When intermetallic MoIrCo₅Al (space group Amm2) is calculated with rSCAN (remark: doubtful: it includes the strain energy of another functional's geometry), the formation energy is 0.00 eV/atom.

When YbAg₂P₂ (ytterbium silver phosphide) (space group P3̄m1) is calculated with PBEsol, the density of states within about 0.2 eV of the Fermi level is 0.907 states/eV per atom, the shear modulus (Hill average) is 36.47 GPa, the Young's modulus (Hill average) is 96.32 GPa, the elastic constant C11 is 140.6 GPa, the elastic constant C12 is 61.53 GPa and the elastic constant C13 is 69.93 GPa.

When ordered Cu₂Si₀.₅Ge₀.₅Te₃ (space group Cm) is calculated with PBEsol, the density of states within about 0.4 eV of the Fermi level is 0.222 states/eV per atom.

When intermetallic Ti₈LiPdZn₂ (space group I4/mmm) is calculated with r²SCAN, the calculated band gap is 0.00 eV.

We ran MACE-MPA-0 (machine-learned potential) on RbNbO₃ (rubidium niobium oxide) (space group R3m) and found that its formation energy is -2.52 eV/atom.

When MgVF₆ (magnesium vanadium fluoride) (space group C2/m) (-1% biaxial strain in the (100) plane) is calculated with r²SCAN, the volume is 12.9 Å³/atom.

When BaPtPb3 (space group I4mm) is calculated with HSE06, the formation energy is -0.56 eV/atom.

We ran PBEsol on SrSn2Te3 (space group P-3m1) (remark: without LO-TO splitting) and found that its highest zone-center phonon frequency is 141 cm-1.

We ran PET-OMat-S (machine-learned potential) on intermetallic Co₄CuRhAl₂ (space group Cmmm) (remark: without LO-TO splitting) and found that its highest zone-center phonon frequency is 343 cm-1.

We ran PBEsol+SOC on intermetallic UIr (space group P2₁/c) (+3% uniaxial strain along [010]) (remark: doubtful) and found that its density of states within about 0.4 eV of the Fermi level is 2.400 states/eV per atom, its largest spin moment on one atom is 0.914 μB and its largest orbital moment on one atom, in size is 0.958 μB. Experimentally, unstrained UIr (P21/c) has an ordered moment of 0.6 μB (for U).

We ran PBEsol+D3(BJ) on Mg₂SiO₄ (space group P3̄m1) (-1.6% biaxial strain in the (0001) plane) and found that its hole mass (harmonic mean over directions) is 3.572 m_e.

When intermetallic Mo₂Ir₃Au₃ (space group Pmmn) is calculated with PBEsol+DMFT, the largest lasting moment of a d shell in the paramagnet is 0.264 μB, the largest instantaneous moment of a d shell is 1.837 μB and the mass enhancement of the quasiparticles is 1.112.

We ran PBEsol on MgSc₂O (magnesium scandium oxide) (space group R3̄m) and found that its bulk modulus is 81 GPa.

We ran HISS on ordered Sr₀.₂Ca₀.₈Ag (space group P4/mmm) (+1% biaxial strain in the (001) plane, other dimensions held) and found that its calculated band gap is 0.00 eV.

We ran rev-vdW-DF2 on TiSn₂Pt₂Se₁₀ (titanium tin platinum selenide) (space group C2/m) and found that its density of states within about 0.4 eV of the Fermi level is 0.264 states/eV per atom.

We ran HSE06 on CrP2Se6 (space group R3) (+3% biaxial strain in the (0001) plane) and found that its largest spin moment on one atom is 3.093 μB.

When GeSb2S2Te2 (space group Imm2) is calculated with PET-OMAD-S (machine-learned potential), the formation energy is -0.08 eV/atom.

We ran PBEsol on Mg2GeSe4 (space group Fd-3m) (+1.5% biaxial strain in the (001) plane, other dimensions held) and found that its energy relative to the unstrained cell is 3.933 meV/atom and its mean in-plane stress, positive in tension is 1.829 GPa.

We ran PBEsol+SOC on MoPO5 (space group C2/c) (at 4 GPa) and found that its net magnetic moment is 0.14 μB/atom.

We ran PBEsol on intermetallic LaY₅Bi₆ (space group C2/m) and found that its volume is 31.2 Å³/atom.

We ran PBEsol on intermetallic Nb₃Mn₈Zn (space group P3m1) and found that its formation energy is -0.17 eV/atom.

We ran SevenNet-l3i5 (machine-learned potential) on intermetallic Ru₂RhNi₂Co₅ (space group R3̄m) and found that its elastic constant C11 is 358.4 GPa, its elastic constant C12 is 180.4 GPa, its elastic constant C13 is 147.8 GPa, its elastic constant C33 is 408.5 GPa and its elastic constant C44 is 37.87 GPa.

We ran r²SCAN on Ta4SnC2As (space group P-6m2) and found that its density of states within about 0.2 eV of the Fermi level is 0.377 states/eV per atom.

When MgNiSn₂O₆ (magnesium nickel tin oxide) (space group R3) (spins alternating (10-11) planes) is calculated with HSE06, the net magnetic moment is 0.00 μB/atom.